crystal, symmetry, case, method, remark, result, experiment
orthorhombic Cd9Ga4Te11, No. 25, -, r²SCAN+rVV10 with independent particles and HSE06's gap, -, polarization anisotropy of the absorption onset 0.72 eV; ion-clamped dielectric constant within the independent-particle approximation (IPA) 8.97; theoretical maximum solar cell efficiency for a film 500 nm thick 16.5 %; α at λ = 589 nm 8.41 per μm, -
orthorhombic aluminum nitride, No. 31, -, "r²SCAN, at 0 K, by one route", -, spontaneous polarization 90.8 μC/cm², "AlN (wurtzite, P63mc): spontaneous polarisation 5.5 μC/cm² (along c, magnitude, from stacking fault potential, uncertainty 0.032, electron holography)"
rock-salt LaP, Fm-3m, -, r2SCAN, -, density ρ 5.04 g/cm³; E_compound − E_competing phases -235 meV per atom; crystal binding energy relative to isolated atoms 5.48 eV/atom, "density 5.157 g/cm³ (X-ray), cohesive energy 1050 kJ/mol (heats of formation)"
rhombohedral Bi2CdTe4, No. 166, -, r²SCAN+rVV10, without LO-TO splitting, ω_max(Γ) 146 cm⁻¹, -
MgCu2 Laves phase, -, "wavelength: 800, thickness: 10", PBEsol, -, smallest eigenvalue of the plasma frequency tensor 7.44 eV; ratio of the second-largest to the largest principal plasma energy 1; reflectance at 800 nm 90 %; −Re(ε)/Im(ε) at a wavelength of 800 nm 3.88; CIE L* 89; a* (redness/greenness) 1, -
Hg2Ni3O8, C2/m, temperature: 300, Boltzmann equation in r²SCAN+U+rVV10, -, "orientation-averaged phonon thermal conductivity at room temperature from r²SCAN+U Boltzmann transport calculations 6.95 W/(m·K); lattice thermal conductivity along the least conductive direction at room temperature (BTE, r2SCAN+U) 5.56 W/(m·K); κ_lat anisotropy ratio (max/min) at room temperature from BTE calculations using r2SCAN with a Hubbard U correction 1.67; average frequency-normalised phonon broadening at room temperature from r2SCAN+U Boltzmann transport calculations 1.12 %; off-diagonal share of the phonon thermal conductivity at room temperature in an r2SCAN+U BTE calculation 3.62 %", -
tetragonal Na2Si3B12, No. 131, -, r²SCAN+rVV10, -, density ρ 2.62 g/cm³; E_compound − E_competing phases 216 meV per atom; crystal binding energy relative to isolated atoms 5.32 eV/atom, -
TmS, Fm-3m, -, isotropic Eliashberg theory in r²SCAN, -, superconducting T_c within the isotropic approximation to Eliashberg theory 4.0 K, -
tetragonal Be2AlPN4, No. 121, temperature: 300, HSE06, -, BTE-predicted c-direction phonon thermal conductivity κ_ph at room temperature in HSE06 111.95 W/(m·K), -
tetragonal boron arsenide, No. 136, -, r2SCAN, -, shear modulus μ 107 GPa; Young's modulus E 252 GPa, "BAs (cubic, F-43m): Young's modulus 388 GPa (single crystal); BAs (zinc blende, F-43m): shear modulus 128 GPa (single crystal, from measured elastic constants)"
Ba3Y4O9, P6322, -, r2SCAN, -, volume 17.1 Å³/atom, -
IrZnGa2, P42nm, temperature: 300, Boltzmann equation in r²SCAN, -, "r2SCAN BTE lattice thermal conductivity at room temperature, averaged over x, y and z 3.91 W/(m·K); worst-direction phonon thermal conductivity k_ph at room temperature (Boltzmann transport, r2SCAN) 3.45 W/(m·K); ratio of largest to smallest principal lattice thermal conductivity at room temperature from the phonon Boltzmann equation at the r²SCAN level 1.20; mean ratio of phonon line width to phonon frequency at room temperature (DFT-BTE, r2SCAN) 1.60 %; r2SCAN BTE coherent share of κ_lat at room temperature 5.59 %", -
Pb2HfTiO6, R3m, -, "HSE06, of the electrons alone, at long wavelengths", -, refractive index anisotropy (Δn) 0.065; index of refraction 2.370, -
CaSi3F, P-3m1, temperature: 300, r2SCAN, -, "phonon thermal conductivity κ_ph in the direction where it is highest, from the Boltzmann equation with r2SCAN at room temperature 16.70 W/(m·K); isotope-pure κ_ph at room temperature, averaged over directions (BTE, r2SCAN) 14.30 W/(m·K); 4-phonon to total scattering rate ratio for heat-carrying modes (phonon BTE, r2SCAN, 300 K) 10.2 %; κ-weighted median phonon MFP (r2SCAN, BTE, 300 K) 28.3 nm; lattice thermal conductivity along the a axis at room temperature from the Boltzmann transport equation with r2SCAN 16.70 W/(m·K); lattice thermal conductivity along the b axis at room temperature (BTE, r2SCAN) 16.70 W/(m·K)", -
orthorhombic SrGaP, No. 62, -, r2SCAN, -, net magnetic moment μ 0.00 μB per atom, -
orthorhombic rubidium ferrite, No. 19, -, r²SCAN+U, -, E_f -1.78 eV/atom, -
tetragonal Cu2SCl, No. 122, -, "r²SCAN, from the optical spectrum", -, plasma frequency of the Drude term 2.64 eV, -
orthorhombic ScSbS3, No. 62, temperature: 300, "Boltzmann equation in PET-MAD, on a structure that the potential relaxed and DFT didn't", -, "isotropic average of the lattice thermal conductivity κ_l at room temperature from MLP-based BTE calculations 3.48 W/(m·K); largest principal value of the lattice thermal conductivity tensor at room temperature (machine learning interatomic potential, phonon BTE) 7.31 W/(m·K); smallest eigenvalue of κ_lat (ML potential, phonon BTE, T = 300 K) 1.38 W/(m·K); ratio of maximum to minimum directional lattice thermal conductivity at room temperature from the Boltzmann transport equation with a machine learning interatomic potential 5.29; orientation-averaged phonon thermal conductivity at room temperature excluding phonon-isotope scattering (BTE with MLIP force constants) 3.50 W/(m·K); MLIP-predicted mean relative line width of the phonon modes at room temperature from the Peierls-Boltzmann equation 1.64 %", -
orthorhombic Nb2V4O9, No. 60, -, r²SCAN+U, -, shear modulus μ 70 GPa; Young's modulus E 183 GPa, -
Cd4ZnTe5, R3m, -, perturbation theory (r²SCAN), -, ε_∞ used in AMSET 7.6, -
orthorhombic LaMoO3, No. 62, -, r²SCAN+U with independent particles and r²SCAN+U's gap, -, Abbe no. 16.3; polarization anisotropy of the absorption onset 0.10 eV; ion-clamped dielectric constant within the independent-particle approximation (IPA) 5.27; α at λ = 589 nm 0.00 per μm; theoretical maximum solar cell efficiency for a film 30 nm thick 0.9 %, -
ZnSnSbP, Cc, -, an optimally tuned hybrid (PBE-based), -, tuned short-range Fock exchange fraction α 24.9 %; quadratic spread of the Wannier function used to tune the functional 4.12 Å², -
VF2, Pa-3, temperature: 300, HSE06, without scattering by spins, "phonon thermal conductivity in the direction of highest conductivity at room temperature from HSE06 Boltzmann transport calculations 14.97 W/(m·K); mean phonon thermal conductivity κ_ph at room temperature for isotopically pure material (Boltzmann transport, HSE06) 14.97 W/(m·K); HSE06 lattice thermal conductivity in the a direction at room temperature from the phonon BTE 14.97 W/(m·K); lattice thermal conductivity κ_b at room temperature from HSE06 BTE calculations 14.97 W/(m·K); BTE-predicted c-direction phonon thermal conductivity κ_ph at room temperature in HSE06 14.97 W/(m·K)", -
cubic Ca6PbN2Se, No. 225, -, HSE06, -, net magnetic moment μ 0.00 μB per atom, -